Calculated properties

compound & symmetry & system & functional & remark & result & lab value \\
\hline
Rb2HCl & P4/mmm & - & rVV10 & - & volume 32.2 Å³ per atom & - \\
RbCrSe₂O₈ & P3̄ & - & LC-ωPBE & - & net moment 0.25 μB per atom & - \\
SrHfO₃ & P6₃/mmc & - & vdW-DF-cx & - & computed smallest direct gap 3.660 eV & SrHfO3 (Pnma): band gap = 6.1 eV (film, spectroscopic ellipsometry) \\
TaNb₂VO₁₀ & Cm & under an applied pressure of 4 GPa & r2SCAN & - & hole mass (harmonic mean over directions) 1.986 m_e & - \\
Ni₆BBi₂ & Fm3̄m & - & r2SCAN & - & volume 13.0 Å³ per atom & - \\
Ba3ZrTi2O9 & Amm2 & +0.5% biaxial strain in the (001) plane & rigid-ion Morse (force field) & - & energy relative to the unstrained cell 0.704 meV/atom; mean in-plane stress, positive in tension 1.682 GPa & - \\
HfRhNiZn & I4̄m2 & - & PET-OMat-S (machine-learned potential) & - & elastic constant C44 80.76 GPa; Poisson's ratio (Hill average) 0.352; longitudinal speed of sound in a polycrystal 4.572 km/s; transverse speed of sound in a polycrystal 2.183 km/s; elastic Debye temperature 298.1 K & - \\
C₄H₅IN₂O & P1̄ & under an applied pressure of 8 GPa & r²SCAN+D3(BJ) & - & volume 9.0 Å³ per atom & C4H5IN2O (P-1) at ambient pressure: volume = 12.42 Å³/atom (296 K, diffraction) \\
RbMnAs & P4/nmm & - & HSE06 & - & net moment 0.00 μB per atom & - \\
BaP₂HfO₆ & R3̄m & cell parameters taken from BaB₂HfO₆ & MACE-MPA-0+D3(BJ) (machine-learned potential) & doubtful: a control may not isolate what it is meant to, or may not be quite as described & bulk modulus 96 GPa & - \\
1T-Nb₂CS₂ & - & sheared by +1.5% between the [11̄00] and [0001] axes & r²SCAN+D3(BJ) & - & density of states within about 0.2 eV of the Fermi level 0.288 states/eV per atom; energy relative to the unstrained cell 0.256 meV/atom; shear stress 0.336 GPa & - \\
SrMg₂Te₃ & P3̄m1 & - & r2SCAN & - & density 4.816 g/cm³; mean distance to the nearest neighbour 3.049 Å; lattice constant a 4.372 Å; lattice constant c 10.81 Å; mean distance from the Mg site to its 6 nearest neighbours 3.015 Å & - \\
W2Ir3Co3 & Pm & - & AM05 & - & density of states within about 0.2 eV of the Fermi level 0.893 states/eV per atom; spin polarisation near the Fermi level 3.63 %; largest spin moment on one atom 0.225 μB & - \\
Au₂GaSn₂ & Cmc2₁ & - & MACE-MPA-0 (machine-learned potential) & - & bulk modulus 53 GPa & - \\
ordered Y₂Co₂In₀.₅Ga₀.₅ & C2 & ferromagnetic & HISS & - & net moment 0.61 μB per atom & - \\
ordered Cd₀.₇₅Hg₀.₂₅S₀.₅Se₀.₅ & R3m & - & HSE06 & - & computed band gap 1.17 eV & - \\